DFT results

We ran r²SCAN on tetragonal Zn2GeO4 (zinc orthogermanate) (I-42d, #122) (at a pressure of 9 GPa) and found that its volume is 11.1 Å³ per atom. In experiments on Zn2GeO4 (R-3) at ambient pressure, the volume is 13.41 Å³/atom (diffraction).

When Sn6STe5 (C2/m) is calculated with MACE-MPA-0 (machine-learned potential), the volume is 31.4 Å³ per atom.

When Cu2In4SbPTe4 (C222) is calculated with HSE06, the volume is 30.4 Å³ per atom.

We ran AM05 on orthorhombic AuCuZn2 (Pmmn, #59) and found that its volume is 13.6 Å³ per atom. In the lab, AuCuZn2 (Fm-3m) shows a volume of 14.38 Å³/atom (diffraction).

When orthorhombic BeCd2SeTe2 (Imm2, #44) is calculated with r2SCAN+D4+SOC, the volume is 28.2 Å³ per atom.

We ran HSE06 on cubic Ba6HfO8 (Fm-3m, #225) and found that its volume is 20.6 Å³ per atom.

We ran HSE06 on MnAu5 (P-62m) and found that its volume is 17.4 Å³ per atom.

We ran PET-MAD-S 1.6+D3(BJ) (machine-learned potential) on rhombohedral AlH3K3Sb3Sc2 (R3, #146) and found that its volume is 26.7 Å³ per atom.

We ran optB88-vdW on GeS2 (P3121) (+1.5% biaxial strain in the (0001) plane) and found that its volume is 24.0 Å³ per atom. In experiments on unstrained GeS2 (I-42d), the volume is 22.88 Å³/atom (diffraction).

We ran SG4 on Si (Ia-3) (+1.5% uniaxial strain along [001]) and found that its volume is 17.8 Å³ per atom. Experimentally, unstrained Si (Ia-3) has a volume of 18.26 Å³/atom (diffraction).

When orthorhombic CuNiSrZn2 (Cmcm, #63) is calculated with r²SCAN, the volume is 18.0 Å³ per atom.

We ran rVV10 on orthorhombic GeH3Cl (monochlorogermane) (Cmc21, #36) (at a pressure of 3 GPa) and found that its volume is 13.2 Å³ per atom.